Simulation summary

compound	space group	system	functional	remark	result	experimental value
orthorhombic CrAs (100) surface	-	8.4 Å thick layer	DFT-r2SCAN	doubtful: the cells may differ in a second way, such as a distortion that only some of them made, so their differences needn't come from the stated change	density of states within about 0.2 eV of the Fermi level 0.484 states/eV per atom; spin polarisation near the Fermi level 64.37 %; largest spin moment on one atom 3.401 μB	-
PtNiSn2	Pnnm	(010) surface, 3.5 Å film	DFT-PBE	-	work function 4.42 eV	-
TaTiC₂ (101̄0) surface	#166	3.6 Å thick layer	DFT (LDA)	-	work function 3.76 eV	-
InBiC3N6	R3c	Sn substituting for Bi, 1 in 4	HSE03	-	calculated widest gap near the Fermi level 1.610 eV; calculated gap between filled and empty levels 0.590 eV; net spin moment of the cell 1 μB; largest spin moment on one atom 0.185 μB	-
ullmannite-type PdSbS	P213	(001) surface, 12.5 Å film	DFT-PBE	-	surface energy 0.40 J/m2	-
ZrHf₃O₈	#38	neutral O-site vacancy (site 1 of 6), 24-atom cell, μi = μi(pure element)	DFT-PBEsol	doubtful: it includes the strain energy of another functional's geometry	defect formation energy 6.25 eV	-
InBAsBi	#160	-	DFT-r2SCAN	-	lattice constant a 4.095 Å; lattice constant c 20.44 Å	-
fcc Au	-	-	EAM (force field)	-	volume 16.8 Å³/atom	volume 16.96 Å³/atom (diffraction)
Pb₂Pd (101) surface	#140	6.8 Å thick layer	r2SCAN+SOC	-	work function 3.95 eV	-
B2 RuTi	#221	neutral Ti-site vacancy, 32-site supercell, μ_Ti at the Ti-rich limit	PET-MAD-S 1.6 (machine-learned potential)	-	defect formation energy 3.85 eV	-
ZrHf (101̄0) surface	#166	3.6 Å thick layer	DFT-PBEsol	-	mean distance to the nearest neighbour 2.908 Å; distance between the film's outermost nuclei 2.904 Å; shortest distance between two atoms 2.872 Å	-
alpha-TeO₂	#92	neutral F in an interstitial position, calculated in a cell of 24 atoms	DFT-PBEsol	doubtful: the moment doesn't fit the electron count, so bands are partly filled on this k-mesh	net spin moment of the cell 0.601 μB; largest spin moment on one atom 0.120 μB	-
Al₆Fe	#63	neutral O in an interstitial position, calculated in a cell of 28 atoms	WC	-	density of states within about 0.4 eV of the Fermi level 0.356 states/eV per atom	-
AsSbSTe₂ (010) surface	#12	6.1 Å thick layer	DFT-PBE	-	electron affinity 4.62 eV	-
GeSiO₄	#65	Bi incorporated on the Ge sublattice, on 1 of 4 sublattice sites	DFT (LDA)	-	calculated gap between filled and empty levels 0.000 eV	-
ScTaN2	P63/mmc	P substituting for N, 1 in 16	DFT-r2SCAN	-	density of states within about 0.4 eV of the Fermi level 0.044 states/eV per atom	-